compound & symmetry & system & method & remark & calculated band gap [eV] & observed \\
\hline
Mg3ZnCd & Imm2 & at 0.5 GPa & DFT (r2SCAN) & - & 0.00 & - \\
BeZnGe2Sb3P & P1 & on the lattice of BeZnSi2Sb3P & HISS & - & 0.84 & - \\
SnZnTi2 & P4/mmm, #123 & - & hybrid DFT (HSE06) & - & 0.00 & - \\
Al2GaBAs4 & R3m, #160 & - & DFT (r2SCAN) & - & 0.46 & - \\
InGaNAs & Pmn21 & - & AM05 & - & 0.00 & - \\
AlBNP & Pmm2, #25 & - & HISS+SOC & - & 0.00 & - \\
Ti2InGa & P4/mmm & on the lattice of Ti2InAl & HSEsol & - & 0.00 & - \\
In2AgCuSe2Te2 & P1, #1 & strained +2.25% in shear between [010] and [100] & hybrid DFT (HSE06) & - & 0.89 & - \\
Al2GaZr & I4/mmm, #139 & at 10 GPa & hybrid DFT (HSE06) & - & 0.00 & - \\
MgSnAsP & I212121 & on the lattice of MgGeAsP & AK13 & - & 2.22 & - \\
ordered In0.4Al0.6As0.6P0.4 & R3m, #160 & - & hybrid DFT (HSE06) & - & 2.14 & - \\
CdNa2S2 & P3m1, #156 & - & hybrid DFT (HSE06) & - & 2.03 & - \\
SnTi2C & R3m, #160 & same cell size and shape as Ti2GaC & DFT-PBEsol & - & 0.00 & - \\
α-LiIO3 & - & at 2.5 GPa & hybrid DFT (HSE06) & - & 4.86 & LiIO3 (P63) at ambient pressure: band gap 4.37 eV (room-temperature experimental gap) \\
HgAg2GeS2Te2 & Fmm2, #42 & - & hybrid DFT (HSE06) & doubtful & 0.47 & - \\
Tl2LaKI6 & R3, #146 & - & r2SCANh & - & 4.04 & - \\
Hf3SiO8 & P-43m & - & hybrid DFT (HSE06) & - & 6.03 & - \\
CdAsP & C2, #5 & - & hybrid DFT (HSE06) & - & 1.19 & - \\
AlGa2Sb3 & Cm, #8 & - & DFT (LDA) & - & 0.33 & - \\
NbTa2Si & Ama2, #40 & - & HSE03+SOC & - & 0.00 & - \\
B3As2Sb & I-4m2, #119 & under biaxial strain of +2% in the (001) plane & GW (G0W0 from PBEsol) & - & 1.09 & - \\
delafossite InCuO2 & - & - & DFT-PBEsol & - & 0.37 & - \\
Au2RaBr6 & Immm, #71 & same cell size and shape as RaAu2Cl6 & hybrid DFT (HSE06) & - & 0.00 & - \\
Ga2AlAg3O6 & C2/m, #12 & uniaxially strained by +2% along [001], zero transverse strain & GW (G0W0 from PBEsol) & - & 1.90 & - \\